Simulation summary

| compound | symmetry | case | functional | V/N [A^3/atom] | measured |
|---|---|---|---|---|---|
| α-LiIO₃ | - | biaxial ε_∥ = +2%, (0001) plane | PW91 | 13.9 | unstrained LiIO3 (P63): volume 13.44 Å³/atom (diffraction) |
| TiZrO₄ | No. 166 | under 10 GPa pressure | PET-OMat-S (machine-learned potential) | 9.9 | - |
| Zr2N2O | I4/mmm | - | PET-MAD-S 1.6 (machine-learned potential) | 17.8 | - |
| diamond cubic Sn | - | - | DFT (PBE) | 36.9 | volume 34.19 Å³/atom (diffraction) |
| Tl2SiF6 | Fm-3m | -3% biaxial strain in the (111) plane | PET-OMAD-S (machine-learned potential) | 16.2 | - |
| B1 GaAs | - | - | PET-MAD-S 1.6 (machine-learned potential) | 18.9 | GaAs (F-43m): volume 22.59 Å³/atom (diffraction) |
| Sc₂GaN₃ | No. 156 | P3m1 site ordering, fraction of unlike pairs = 17% | r2SCAN meta-GGA | 13.4 | - |
| MoCSi | No. 107 | - | DFT (PBE) | 12.0 | - |
| Ga₇AlN₈ | No. 8 | -1.5% uniaxial deformation along [010] | MACE-MPA-0+D3(BJ) (machine-learned potential) | 11.2 | - |
| Sr₂ZrNbO₆ | No. 123 | - | MACE-MPA-0 (machine-learned potential) | 14.2 | - |
| W₃NbS₅Se₃ | No. 156 | - | GFN1-xTB (tight binding) | 17.5 | - |
| ZrTa₄C₅ | No. 166 | +1.6% uniaxial deformation along [0001] | PET-MAD-S 1.6 (machine-learned potential) | 11.5 | - |